Calculated properties

In experiments on WSSe (alloy, P63/mmc), the optical gap is 1.77 eV (1 layer, micro-photoluminescence peak). When an atomically thin sheet of WSSe (space group Pm, No. 6) (1 layer) is calculated with TASK, the calculated Eg^dir is 1.880 eV.
When the (101) Ca3Mg4 surface (space group I4/mmm, No. 139) (7.4 Å film) is calculated with DFT-r2SCAN, the work function φ is 3.09 eV.
When the (110) L21 TiFe2Si surface (6.0 Å film) is calculated with BEEF-vdW (remark: doubtful), the work function φ is 4.61 eV.
We ran DFT-r2SCAN on the (110) surface of ReGaSi (space group P4/nmm) (6.7 Å film) and found that its work function φ is 4.30 eV.